DFT results

PBE gives W₂VCN₂ (Amm2) (remark: doubtful: it includes the strain energy of another functional's geometry) a formation enthalpy of -0.40 eV/atom.
PBE predicts that willemite-II Si₃N₄ (remark: doubtful: it includes the strain energy of another functional's geometry) has a formation enthalpy of -0.90 eV/atom. In experiments on Si3N4 (P63), the formation enthalpy is -828 kJ/mol, or -1.226 eV/atom (powder, 298.15 K, fluorine combustion calorimetry).
r²SCAN+rVV10 gives TaFeBa₂O₆ (Fm3̄m) (remark: doubtful: it includes the strain energy of another functional's geometry) a formation enthalpy of -3.02 eV/atom.
PBEsol predicts that Au₂BaPAs (I4mm) has a formation enthalpy of -0.51 eV/atom.
LAK gives ordered BaZr₀.₅Hf₀.₅O₃ (P4/mmm) (remark: doubtful: it includes the strain energy of another functional's geometry) a formation enthalpy of -3.66 eV/atom.
rev-vdW-DF2 predicts that ordered PbHf₀.₅Ti₀.₅O₃ (Pmm2) (remark: doubtful: it includes the strain energy of another functional's geometry) has a formation enthalpy of -2.65 eV/atom.
r²SCAN gives GeSiCSn (P3m1) (remark: doubtful: it includes the strain energy of another functional's geometry) a formation enthalpy of 0.47 eV/atom.
PBE predicts that cubic ZrBaO₃ (Pm3̄m) has a formation enthalpy of -3.29 eV/atom. In the lab, it shows a formation enthalpy of -1769 kJ/mol (cubic, 298 K).
LAK predicts that TaHfSr₂O₆ (P4/mmm) (remark: doubtful: it includes the strain energy of another functional's geometry) has a formation enthalpy of -3.44 eV/atom.
SevenNet-l3i5 (machine-learned potential) predicts that GeSiO4 (C2221) has a formation enthalpy of -2.19 eV/atom.
LDA predicts that Ni₂FeMn (P4/mmm) (remark: doubtful: it includes the strain energy of another functional's geometry) has a formation enthalpy of 0.16 eV/atom.
LDA predicts that Ga₂NP (P3m1) (remark: doubtful: it includes the strain energy of another functional's geometry) has a formation enthalpy of -0.29 eV/atom.
PBEsol predicts that ordered CdSn₀.₅Si₀.₅O₃ (Fm3̄m) has a formation enthalpy of -1.53 eV/atom.
PBEsol gives Mg3Ge (P63/m) a formation enthalpy of -0.09 eV/atom.
PBE predicts that P2TaOsO8 (I-4) (remark: doubtful) has a formation enthalpy of -1.44 eV/atom.
PBE predicts that LiCsO (P6₃/mmc) has a formation enthalpy of -1.17 eV/atom.